First-principles data

compound  symmetry  system  functional  theoretical bandgap energy [eV]  lab value
CdZnO2  Cm  -  HSE06  1.44  -
ZrTiN2O  #9  -  PBE  1.66  -
(010)-oriented NiCuAl2 surface  #8  film thickness 5.8 Å  PBE  0.00  -
AlN  F-43m  -  GW (G0W0@PBE)  4.75  band gap = 5.34 eV (zinc blende, indirect)
AgInAsI  #160  -  HSE06  1.06  -
(001)-oriented NaCl-type strontia surface  -  film thickness 7.7 Å  HSE06@PBE  3.77  bulk SrO (Fm-3m): band gap = 5.8 eV
chromium antimony trisulfide (CrSbS3)  #156  2D sheet, 1-layer slab  LDA  0.00  bulk CrSbS3 (Pnma): band gap = 0.9 eV (resistivity against temperature)
Na4TiSnO6  C2  -  PW91  3.05  -
ordered Hf0.5Ti0.5NCl  #25  -  LDA  0.91  -
YGaO3  R32  -  HSE06@PBE  4.88  -
(100)-oriented double perovskite LiSr2ReO6 surface  #87  film thickness 11.0 Å  PBE  0.66  -
ordered Mg0.25Cd0.25Zn0.5O  #156  -  HSE06@PBE  1.95  -
ordered Sn0.25Ge0.125Si0.625  #38  -  PBEsol  0.00  -
ordered Mg0.375Cd0.125Zn0.5Se  #156  -  PBE  1.35  -
Sn2GeSe6  #12  2D sheet, 1-layer slab  HSE06+D3(BJ)  1.00  -
(11-20)-oriented 2H-Si0.5Ge0.5 surface  -  slab thickness 3.9 Å, H-passivated  PBEsol  2.90  Si0.5Ge0.5 (alloy, amorphous): optical gap = 1.45 eV (film, hydrogenated a-Si,Ge:H, about 50 at.% Ge, glow discharge, Tauc plot)
HgAs2O6  #162  -  WC  0.68  -
CsKGe2I6  R3m  -  HSEsol  1.45  -
R8 Si  R-3  (11-20) surface, 16.5 Å film, hydrogen-capped  HSE06  0.82  bulk Si (cubic, Fd-3m): band gap = 1.11 eV
LuTlAsCl  #160  -  HSE06@PBE  2.46  -
(11-20)-oriented ordered Hg0.5Zn0.5S surface  #156  film thickness 7.9 Å  HSE06@PBE  2.51  -
(010)-oriented ordered Si0.75Ge0.25 surface  #44  slab thickness 12.9 Å, H-passivated  LDA  0.51  -
(100)-oriented In3PAsSb surface  #44  film thickness 10.9 Å  HSE06  1.14  -
(11-20)-oriented ordered SnSe0.5Te0.5 surface  #166  film thickness 4.3 Å  PBEsol  0.97  -